Simulation summary

compound & space group & system & method & remark & result & measured \\
\hline
cubic IrPdCuAl & F$\bar{4}$3m, cubic & -1% strain applied along the [110] axis & GAM & - & V/N 14 Å³/atom & - \\
orthorhombic Ta$_{4}$NiPd$_{5}$ & Cmmm, orthorhombic & - & PET-OMat-S (machine-learned potential) & - & V/N 16 Å³/atom & - \\
trigonal GaGeSb & P$\bar{3}$m1, trigonal & - & HSE06 hybrid DFT & - & elastic constant C$_{33}$ 123.7 GPa; elastic constant C$_{44}$ 34.43 GPa; polycrystalline Poisson's ratio ν (Hill average) 0.230; H$_{V}$ (empirical estimate) 5.579 GPa; aggregate compressional wave velocity V$_{P}$ 4.418 km s⁻¹; transverse wave speed c$_{T}$ in a polycrystalline solid 2.618 km s⁻¹ & - \\
tetragonal Mn$_{4}$CP & I422, tetragonal & lattice fixed to that of Mn$_{4}$BC & r2SCAN meta-GGA & - & lowest optical phonon frequency at Γ (imaginary shown as negative) -52.94 1/cm & - \\
trigonal CsNaMoCl$_{6}$ & P312, trigonal & - & MACE-MPA-0 (machine-learned potential) & - & V/N 36 Å³/atom & - \\
trigonal ZrMo$_{2}$S$_{8}$ & P$\bar{3}$m1, trigonal & - & HSE06+D3(BJ) & - & computed minimum direct energy gap 1.089 eV & - \\
TaMoSe2Te2 & P3m1 & +1.6% biaxial strain in the (0001) plane & HSE06 hybrid DFT & - & computed E$_{gap}$ 0.0 eV & - \\
orthorhombic Ti$_{3}$Pt$_{3}$GeSi$_{2}$ & Imm2, orthorhombic & - & r2SCAN meta-GGA & - & cell length a 4.166 Å; unit-cell parameter b 12.50 Å; c 5.895 Å; calculated density 9.276 g/cc; average distance from each atom to its closest neighbor 2.525 Å & - \\
RuIrNiAl3 & P3m1 & - & optPBE-vdW & - & E$_{f}$ -0.8 eV atom⁻¹ & - \\
rhombohedral Cu$_{4}$SiP & R$\bar{3}$m, rhombohedral & - & r2SCAN meta-GGA & - & V/N 14 Å³/atom & - \\
AlB2-type YB2 & P6/mmm & - & r2SCAN meta-GGA & - & resistivity ρ at 300 K 14 μΩ·cm & resistivity 39 μΩ cm (300 K) \\
tetragonal Ni$_{3}$Pd & I4/mmm, tetragonal & - & SCAN & - & computed E$_{gap}$ 0.0 eV & - \\
cubic Mg$_{6}$Ga$_{2}$N & Fm$\bar{3}$m, cubic & - & r2SCAN+D3(BJ) & - & E$_{f}$ -0.3 eV atom⁻¹ & - \\
rhombohedral CdAlSbTe & R3m, rhombohedral & - & r2SCAN meta-GGA & - & computed E$_{gap}$ 1.4 eV & - \\
hexagonal Na$_{2}$K & P6$_{3}$/mmc, hexagonal & - & rev-vdW-DF2 & - & near-Fermi-level density of states (DOS, window half-width ≈ 0.4 eV) 0.559 states/eV per atom & - \\
δ-AuSn & - & biaxial ε$_{∥}$ = +1.2%, (0001) plane & r2SCAN meta-GGA & without LO-TO splitting & top zone-centre optical mode 162 1/cm & - \\
triclinic AlSeCl & P$\bar{1}$, triclinic & - & r2SCAN+D3(BJ) & - & frequency of the highest optical mode at Γ in the computed cell 560.2 1/cm & - \\
tetragonal Mg$_{2}$ScSn & P4/mmm, tetragonal & biaxial ε$_{∥}$ = +2.4%, (001) plane & CHGNet 0.3.0 (machine-learned potential) & - & lowest optical phonon frequency at Γ (imaginary shown as negative) 61.75 1/cm & - \\
hexagonal CdWN$_{2}$ & P6$_{3}$mc, hexagonal & - & PET-OMat-S (machine-learned potential) & - & VRH shear modulus G 84.63 GPa; E$_{VRH}$ 218.7 GPa; elastic constant C$_{11}$ 369.7 GPa; elastic constant C$_{12}$ 124.2 GPa; elastic constant C$_{13}$ 75.59 GPa; elastic constant C$_{33}$ 304.0 GPa & - \\
VRh3 & Pm-3m & -1.5% uniaxial strain along [111] & rev-vdW-DF2 & - & near-Fermi-level density of states (DOS, window half-width ≈ 0.2 eV) 0.605 states/eV per atom; mean Fermi speed 4.841 10⁵ m/s; E$_{strain}$ 4.829 meV atom⁻¹; uniaxial stress σ (positive in tension) -7.654 GPa & - \\
tetragonal ordered Cd$_{0.5}$Zn$_{0.5}$S & I$\bar{4}$2d, tetragonal & - & r2SCAN meta-GGA & - & calculated density 4.511 g/cc; average distance from each atom to its closest neighbor 2.391 Å; cell length a 5.661 Å; c 11.12 Å; average distance from the Cd site to its 4 nearest neighbors 2.540 Å & - \\
Nb3Co2Cu & P-3m1 & +1% uniaxial strain along [11-20] & MACE-MPA-0 (machine-learned potential) & - & E$_{strain}$ 0.655 meV atom⁻¹; uniaxial stress σ (positive in tension) 1.475 GPa & - \\
VWO5 & P4/n & - & rVV10 & - & VRH shear modulus G 30.65 GPa; E$_{VRH}$ 69.61 GPa; elastic constant C$_{11}$ 115.4 GPa; elastic constant C$_{12}$ -9.95 GPa; elastic constant C$_{13}$ 18.52 GPa; elastic constant C$_{33}$ 32.40 GPa & - \\
rhombohedral LuScIn$_{2}$N$_{4}$ & R$\bar{3}$m, rhombohedral & - & DFT (PBEsol) & - & bulk modulus 189 GPa & - \\
monoclinic ordered Ga$_{0.5}$Al$_{0.5}$BP$_{2}$ & Pm, monoclinic & - & PET-OMat-S (machine-learned potential) & - & V/N 16 Å³/atom & - \\
trigonal MgHfN$_{2}$ & P3m1, trigonal & - & r2SCAN meta-GGA & - & E$_{f}$ -1.6 eV atom⁻¹ & - \\
monoclinic Ru$_{2}$Co$_{3}$ & C2/m, monoclinic & - & HSEsol & - & net magnetic moment μ 1.4 μB/atom & - \\
BaIn2O2 & I41/amd & on the lattice of BaAu2O2 & r2SCAN meta-GGA & - & near-Fermi-level density of states (DOS, window half-width ≈ 0.2 eV) 0.592 states/eV per atom & - \\
orthorhombic VMoP$_{2}$ & Pmc2$_{1}$, orthorhombic & - & DFT (PBEsol) & - & resistivity ρ at 300 K 52 μΩ·cm & - \\
monoclinic ordered Ge$_{0.75}$Sn$_{0.25}$O$_{2}$ & C2/m, monoclinic & - & DFT (PBEsol) & - & computed minimum direct energy gap 1.206 eV & - \\
orthorhombic La$_{2}$S$_{2}$Se & Immm, orthorhombic & - & HSE06 hybrid DFT & - & computed E$_{gap}$ 3.0 eV & - \\
NiCuAg3 & Cm & - & SCAN & doubtful: it includes the strain energy of another functional's geometry & E$_{f}$ 0.2 eV atom⁻¹ & - \\